First-principles data

| Formula | Symmetry | Case | lab value | Functional | Result |
|---|---|---|---|---|---|
| GaAlPAs | Cm | - | - | PBEsol | lattice constant a 6.809 Å; lattice constant b 3.932 Å; lattice constant c 6.815 Å; density 3.911 g/cm³; mean distance to the nearest neighbour 2.388 Å; mean distance from Ga to its 4 nearest neighbours 2.406 Å |
| PdNiGeSi | - | (010) slab, about 12 Å thick (on the ordered crystal's own axes) | - | PBE | lattice constant a 3.367 Å; lattice constant b 6.027 Å; mean distance to the nearest neighbour 2.383 Å; height between the outermost atoms 10.61 Å |
| ZnCr2O4 | I41/amd | N substituting for O, 1 in 16 | - | r2SCAN | lattice constant a 5.903 Å; lattice constant c 8.232 Å; mean distance from the doped site to its 4 nearest neighbours 1.943 Å; change in volume per atom -0.257 % |
| Sb₂Se₃ | No. 62 | - | a = 11.68 Å (300 K, on the paper's own axes), density 5.81 g/cm³ (300 K) | PBE+D3(BJ) | lattice constant a 11.68 Å; lattice constant b 3.990 Å; lattice constant c 11.34 Å; density 6.039 g/cm³; mean distance to the nearest neighbour 2.690 Å; mean spacing of the layers 5.841 Å |
| Al₄Sb₃Bi | No. 115 | - | - | PBE | lattice constant a 4.440 Å; lattice constant c 12.56 Å; density 4.574 g/cm³; mean distance to the nearest neighbour 2.713 Å; mean distance from Sb to its 4 nearest neighbours 2.707 Å |
| ordered Ge₀.₁Si₀.₉ | No. 160 | bismuth substitutional on germanium, 1 in 4 | - | r2SCAN | lattice constant a 3.884 Å; lattice constant c 47.43 Å; mean distance from the doped site to its 4 nearest neighbours 2.620 Å; change in volume per atom 1.481 % |
| Hf₂Zr₂WC₅ | No. 166 | nitrogen substitutional on carbon (next to 6 Zr), 6.67% N | - | PBE | lattice constant a 3.255 Å; lattice constant c 39.88 Å; mean distance from the doped site to its 6 nearest neighbours 2.325 Å; change in volume per atom -0.434 % |
| SnPtS2Se2 | P3m1 | Nb substituting for Sn, 1 in 4 | - | r2SCAN+D3(BJ) | lattice constant a 3.682 Å; lattice constant c 11.38 Å; mean distance from the doped site to its 6 nearest neighbours 2.550 Å; change in volume per atom -0.848 % |
| IrO2 | P42/mnm | - | a = 4.499, c = 3.146 Å (rutile), density 11.7 g/cm³ (tetragonal, 298 K) | PBEsol | lattice constant a 4.472 Å; lattice constant c 3.154 Å; density 11.81 g/cm³; mean distance to the nearest neighbour 1.953 Å; shortest distance between two atoms 1.953 Å |
| NaLiNb2Br12 | Pc | Te substituting for Br (site 4 of 12), 1 in 24 | - | PBE+D3(BJ) | lattice constant a 6.456 Å; lattice constant b 7.160 Å; lattice constant c 20.14 Å; mean distance from the doped site to its nearest neighbour 2.668 Å; change in volume per atom 1.294 % |
| AlB₅N₆ | No. 8 | - | - | rVV10 | lattice constant a 13.09 Å; lattice constant b 2.598 Å; lattice constant c 7.112 Å |
| In₂Ga₂Se₃Te | No. 156 | under -3% of biaxial strain in the (0001) plane (on the ordered crystal's own axes) | - | PBE+D3(BJ) | lattice constant a 3.849 Å; lattice constant c 16.80 Å |
| CoCuSn2 | P-3m1 | Zn substituting for Co, 16.7% Zn | - | r2SCAN | lattice constant a 4.053 Å; lattice constant c 5.053 Å; mean distance from the doped site to its 8 nearest neighbours 2.699 Å; change in volume per atom 2.125 % |
| SnPb₂SeTe₂ | No. 164 | - | - | r2SCAN | lattice constant a 4.500 Å; lattice constant c 11.01 Å; density 7.456 g/cm³; mean distance to the nearest neighbour 3.146 Å; shortest distance between two atoms 3.111 Å |
| Cu₂InGaO₄ | No. 58 | chlorine substitutional on oxygen (next to 1 Cu, 1 Ga and 2 In), 6.25% Cl | - | PBE | lattice constant a 5.655 Å; lattice constant b 11.74 Å; lattice constant c 3.207 Å; mean distance from the doped site to its 4 nearest neighbours 2.557 Å; change in volume per atom 3.741 % |
| Cr₂SiTe₆ | No. 164 | aluminum substitutional on chromium, 12.5% Al | - | rev-vdW-DF2 | lattice constant a 3.841 Å; lattice constant c 18.32 Å; mean distance from the doped site to its 6 nearest neighbours 2.764 Å; change in volume per atom 0.329 % |
| WMoGeSi₃ | No. 8 | arsenic substitutional on germanium, 16.7% As | - | PBEsol | lattice constant a 8.548 Å; lattice constant b 3.224 Å; lattice constant c 6.462 Å; mean distance from the doped site to its 10 nearest neighbours 2.659 Å; change in volume per atom 0.161 % |
| Ti₃Sn₂Sb₂ | No. 12 | - | - | PBEsol | lattice constant a 13.55 Å; lattice constant b 4.215 Å; lattice constant c 5.549 Å; density 6.774 g/cm³; mean distance to the nearest neighbour 2.779 Å; β of the conventional cell 105.0 ° |
| Ni11Ge2Te4 | P4mm | S substituting for Te (site 4 of 4), 25% S | - | PBE+D3(BJ) | lattice constant a 3.643 Å; lattice constant c 18.24 Å; mean distance from the doped site to its 4 nearest neighbours 2.201 Å; change in volume per atom -3.996 % |
| PbSnO₂ | No. 99 | - | - | rev-vdW-DF2 | lattice constant a 3.921 Å; lattice constant c 4.937 Å; density 7.831 g/cm³; mean distance to the nearest neighbour 2.259 Å; mean spacing of the layers 4.937 Å |
| Fe₂Pt₃Ni₃ | No. 25 | palladium substitutional on platinum (site 2 of 2), 16.7% Pd | - | PBEsol | lattice constant a 3.630 Å; lattice constant b 5.299 Å; lattice constant c 5.237 Å; mean distance from the doped site to its 12 nearest neighbours 2.637 Å; change in volume per atom -0.337 % |
| Ge₂BiSbTe₅ | No. 1 | - | - | PBEsol | lattice constant a 7.384 Å; lattice constant b 7.469 Å; lattice constant c 11.29 Å |
| ordered AlSe₀.₅S₀.₅ | No. 31 | - | - | PBE | lattice constant a 3.745 Å; lattice constant b 9.346 Å; lattice constant c 5.801 Å; density 2.698 g/cm³; mean distance to the nearest neighbour 2.384 Å; shortest distance between two atoms 2.318 Å |
| InSnO₃Br | No. 47 | antimony substitutional on tin, 1 in 4 | - | PBEsol | lattice constant a 3.580 Å; lattice constant b 4.017 Å; lattice constant c 6.628 Å; mean distance from the doped site to its 6 nearest neighbours 2.084 Å; change in volume per atom 0.384 % |
| ordered Al₀.₅In₀.₅N | No. 160 | - | - | r2SCAN | lattice constant a 3.301 Å; lattice constant c 16.42 Å |
| Ga₄Al₃Sb₇ | No. 8 | arsenic substitutional on antimony (site 1 of 7), 1 in 21 | - | r2SCAN | lattice constant a 18.87 Å; lattice constant b 4.338 Å; lattice constant c 10.60 Å; mean distance from the doped site to its 4 nearest neighbours 2.507 Å; change in volume per atom -1.197 % |
| M'-YTaO4 | P2/c | - | a = 5.11, c = 5.292 Å (XRD, on the paper's own axes); YTaO4 (M' monoclinic, P2/c): density 7.55 g/cm³ (lightly doped phosphor) | PBE | lattice constant a 5.142 Å; lattice constant b 5.525 Å; lattice constant c 5.330 Å; density 7.369 g/cm³; mean distance to the nearest neighbour 1.984 Å; β of the conventional cell 96.44 ° |
| MgCdZnTe₃ | No. 156 | iodine substitutional on tellurium (next to 4 Cd), 1 in 18 | - | r2SCAN | lattice constant a 4.527 Å; lattice constant c 22.33 Å; mean distance from the doped site to its 4 nearest neighbours 3.036 Å; change in volume per atom 1.537 % |
| AuIn₄ | No. 68 | - | - | PBE | lattice constant a 6.399 Å; lattice constant b 12.35 Å; lattice constant c 6.510 Å; density 8.470 g/cm³; mean distance to the nearest neighbour 2.894 Å; shortest distance between two atoms 2.894 Å |
| ScGe₂SbSe₅ | No. 156 | gallium substitutional on germanium (site 2 of 2), 12.5% Ga | - | rev-vdW-DF2 | lattice constant a 3.950 Å; lattice constant c 16.03 Å; mean distance from the doped site to its 6 nearest neighbours 2.834 Å; change in volume per atom -0.273 % |
| ZrSiC₂ | No. 156 | vanadium substitutional on silicon (site 2 of 2), 1 in 8 | - | r2SCAN | lattice constant a 3.337 Å; lattice constant c 11.10 Å; mean distance from the doped site to its 4 nearest neighbours 2.002 Å; change in volume per atom 0.202 % |
| 4H-SnS₂ | - | - | a = 3.649 Å (C27 polytype); SnS2 (P-3m1): density 4.49 g/cm³ | PBE+D3(BJ) | lattice constant a 3.663 Å; lattice constant c 11.62 Å; density 4.498 g/cm³; mean distance to the nearest neighbour 2.579 Å; mean spacing of the layers 5.810 Å |